Al6AsP2Sb3 (C2/m)
functional: HSE06 hybrid DFT
calculated band-gap energy: 0.00 eV

ordered Nb0.5Ta0.5WMo2 (P4/mmm)
functional: DFT-LDA
calculated band-gap energy: 0.00 eV

MgMo2Rh3 (P4/mmm)
functional: r2SCAN meta-GGA
calculated band-gap energy: 0.00 eV

PbSnSeTe (P2/m)
functional: HSE12
calculated band-gap energy: 0.20 eV

MgZn2SSe2 (I-4m2), +3% biaxial strain in the (100) plane, other dimensions held
functional: BEEF-vdW
calculated band-gap energy: 1.49 eV

Co2GeS4 (I-42m)
functional: HSE06 hybrid DFT
remark: doubtful: it relaxed to a cell whose proportions differ from the given one's by over 8%
calculated band-gap energy: 3.01 eV

ordered Mg0.25Zn0.75Se0.75Te0.25 (R3m)
functional: HSE06 hybrid DFT
calculated band-gap energy: 1.63 eV

Ca2Pt2Ga (Immm)
functional: r2SCAN meta-GGA
calculated band-gap energy: 0.00 eV

herzenbergite (stannous sulfide), +2.4% (010) biaxial strain
functional: HSE06 hybrid DFT
calculated band-gap energy: 1.45 eV
measured: unstrained SnS (orthorhombic layered, Pnma): band gap = 1.15 eV (80 K, optical absorption)

HfSn2Se6 (C2/m)
functional: HSE06 hybrid DFT
calculated band-gap energy: 0.76 eV

ordered MgSe0.5Te0.5 (P3m1), external pressure of 6 GPa
functional: revPBE0
calculated band-gap energy: 3.65 eV

In2SeCl4 (I4/mmm)
functional: HSE06 hybrid DFT
calculated band-gap energy: 2.58 eV

K2ZnZrS4 (P2/m)
functional: HSE06 hybrid DFT
calculated band-gap energy: 1.66 eV

MgAs3P (Pc)
functional: HSE06 hybrid DFT
calculated band-gap energy: 0.71 eV

LaCu2Ag3 (P6/mmm), on the lattice of LaPt2Ag3
functional: HSE06 hybrid DFT
calculated band-gap energy: 0.00 eV

MnFeNiGa (F-43m), external pressure of 2.5 GPa
functional: HSE06 hybrid DFT
calculated band-gap energy: 0.00 eV

Cs5AgCl4 (I4/mmm), +1.6% strain along [001], no Poisson relaxation
functional: r2SCAN meta-GGA
calculated band-gap energy: 1.69 eV

MoPt2-type VNi2, +0.8% (010) biaxial strain
functional: HSE06 hybrid DFT
calculated band-gap energy: 0.00 eV

K2HfTeO6 (Fm-3m)
functional: HSE06 hybrid DFT
calculated band-gap energy: 4.26 eV

MoFe3Si2 (P4/mmm), +1.6% strain applied along the [001] axis
functional: HSE06 hybrid DFT
calculated band-gap energy: 0.00 eV

ZrOHI (R-3m), external pressure of 8 GPa
functional: rVV10
calculated band-gap energy: 2.06 eV

Na2B2ZrO6 (R-3m)
functional: B3PW91
calculated band-gap energy: 5.45 eV

Zr2CuPdAl2 (C2/m)
functional: HISS
calculated band-gap energy: 0.00 eV

Fe3Ir (Pm-3n)
functional: GGA-PBEsol
calculated band-gap energy: 0.00 eV